When Cu$_5$Ni$_2$Sb$_4$Sn$_4$ (space group P$\bar{3}$m1) is calculated with DFT-r2SCAN, the volume per atom is 19.0 Å³/atom.
We ran DFT-r2SCAN on BaS$_4$W (space group Pnma) and found that its volume per atom is 28.5 Å³/atom.
When MoN$_6$Zr$_5$ (space group C2/m) is calculated with DFT-r2SCAN, the volume per atom is 11.7 Å³/atom.
When PdCu3 (P4/mmm) is measured, the volume is 12.50 Å³/atom (diffraction). When PdCu3 (space group P4/nmm) is calculated with DFT-r2SCAN, the volume per atom is 12.4 Å³/atom.
We ran r2SCAN+rVV10 on AgLi$_3$Sr$_2$Te$_4$ (space group P$\bar{3}$m1) and found that its volume per atom is 28.5 Å³/atom.
When GeO$_5$Sr$_3$ (space group P4/ncc) is calculated with DFT-HSE06, the volume per atom is 16.0 Å³/atom.
We ran DFT-r2SCAN on IrMg$_2$Si (space group R3m) and found that its volume per atom is 17.0 Å³/atom.
We ran DFT-r2SCAN on ZrPd6Sn (space group Fm-3m) and found that its volume per atom is 16.0 Å³/atom.
When AlGaSSe (space group R3m) is calculated with DFT-r2SCAN, the volume per atom is 24.1 Å³/atom.
We ran DFT-r2SCAN on Ba2Zr2Al7Te (space group P-3m1) and found that its volume per atom is 26.6 Å³/atom.
When YTi5Pt5AuSnGe5 (space group Pmm2) is calculated with DFT-r2SCAN, the volume per atom is 18.7 Å³/atom.
In experiments on CuInTe2 (I-42d), the volume is 29.33 Å³/atom (diffraction). We ran HSEsol on chalcopyrite CuInTe$_2$ and found that its volume per atom is 29.4 Å³/atom.